Q: What does DFT-LDA give for B6N5P (space group P-6m2, no. 187)?
A: The mean atomic volume is 10 Å3/atom.

Task: estimate the LAK result for Cr3Si-type Nb3Pt (at 6 GPa).
Answer: mean atomic volume 18 Å3/atom
Experiment gives Nb3Pt (Pm-3n) at ambient pressure a volume of 16.96 Å³/atom (diffraction).

Q: What does GGA-PBE give for ZnCdTe2 (space group P-4m2)?
A: The mean atomic volume is 33 Å3/atom.

Q: What does PBE+D3(BJ) give for MoSTe (space group R3m, no. 160) (at 2 GPa)?
A: The mean atomic volume is 19 Å3/atom.

Task: estimate the SevenNet-l3i5 (machine-learned potential) result for Ba10InAl10Bi (space group Pmm2, no. 25) ((001)-plane biaxial strain: +2.4%).
Answer: mean atomic volume 34 Å3/atom

Q: What does GGA-PBEsol give for anatase-type ZrO2 (space group I41/amd) (+1% uniaxial strain along [001])?
A: The mean atomic volume is 14 Å3/atom.
Measurements on unstrained ZrO2 (P21/c) find a volume of 11.73 Å³/atom (298 K, diffraction).

Q: What does PBE+D3(BJ) give for ordered WS1.5Se0.5 (space group P3m1, no. 156)?
A: The mean atomic volume is 18 Å3/atom.

Q: What does MACE-MPA-0 (machine-learned potential) give for AuInSn (space group Cm, no. 8)?
A: The mean atomic volume is 26 Å3/atom.

Q: What does PBE+D3 give for silicon(IV) oxide (SiO2) (space group Ima2, no. 46) ((001)-plane biaxial strain: +1.5%)?
A: The mean atomic volume is 19 Å3/atom.
In experiments on unstrained SiO2 (P3121), the volume is 12.56 Å³/atom (diffraction).

Task: estimate the PET-OMat-S (machine-learned potential) result for CoNiAl2 (space group Pmc21).
Answer: mean atomic volume 12 Å3/atom

Q: What does GGA-PBEsol give for nordenskiöldine (CaB2SnO6)?
A: The mean atomic volume is 11 Å3/atom.
Measurements on it find a volume of 10.96 Å³/atom (diffraction).

Task: estimate the GGA-PBEsol result for Hf2TiCN2 (space group Imm2, no. 44).
Answer: mean atomic volume 11 Å3/atom